compound, space group, system, measured, method, volume [Å³/atom]
PbGeO3, Pm-3m, -, "PbGeO3 (R-3): volume 17.08 Å³/atom (293 K, diffraction)", DFT-PBEsol, 11.3
MgCdZn₂Te₄, "Cm, no. 8", -, -, DFT-PBEsol, 30.6
MoGeSi, "I4mm, no. 107", (001) plane strained biaxially by -1.5%, -, DFT (LDA), 13.5
niobium(V) oxide, "P2/m, no. 10", -1% uniaxial deformation along [010], unstrained Nb2O5 (C2/c): volume 11.91 Å³/atom (diffraction), DFT-PBEsol, 13.7
Y₂GaCd₂As, "Amm2, no. 38", -, -, DFT-PBE, 22.9
KZn₂Al₂, "I4/mmm, no. 139", -, -, DFT (LDA), 20.6
nickel hydride, "Fm3̄m, no. 225", -, -, DFT-r2SCAN, 6.2
GeCSn₆, "Cm, no. 8", -, -, PET-OMat-S (machine-learned potential), 29.3
PtCu, Pm-3m, -, -, PET-MAD-S 1.6 (machine-learned potential), 13.5
Ge3Si3N8, P-6, -, -, DFT-r2SCAN, 11.3
MoSiC₂, "P3m1, no. 156", -, -, DFT (LDA), 11.2
Fe₂CuNi₅, "Pmmm, no. 47", (001) plane strained biaxially by +0.5%, -, EAM (force field), 11.3
Rb₂PbCdCl₆, "P4/mmm, no. 123", at 4.5 GPa, -, DFT-PBEsol, 28.1
In₂AlGaSe₆, "P1, no. 1", -, -, MACE-MPA-0 (machine-learned potential), 28.9
B20 RuGe, "P2₁3, no. 198", -, -, DFT-r2SCAN, 14.3
Ba₂PbTiO₆, "Fm3̄m, no. 225", -, -, DFT-PBEsol, 14.1
MoFe₃B₃, "Cmcm, no. 63", -, -, DFT-PBE, 9.2
YScH6O6, P-6, -, -, LAK, 8.2
chalcopyrite cadmium germanium phosphide, -, -, volume 22.15 Å³/atom (diffraction), DFT-r2SCAN, 22.5
SrMg₄Ti, "P6̄m2, no. 187", -, -, DFT (LDA), 25.3
AuAgCd₂, "Fm3̄m, no. 225", -, volume 18.35 Å³/atom (diffraction), DFT-PBE, 19.4
In₂AlP₃, "P3̄m1, no. 164", "P3m1 chemical order, 33% hetero-pairs", -, DFT-PBE, 19.5
AgCu₂Sn, "Amm2, no. 38", -, -, optB88-vdW, 16.4
BaPbHf2O6, Pmm2, +2.4% uniaxial strain along [001], -, DFT-PBEsol, 14.3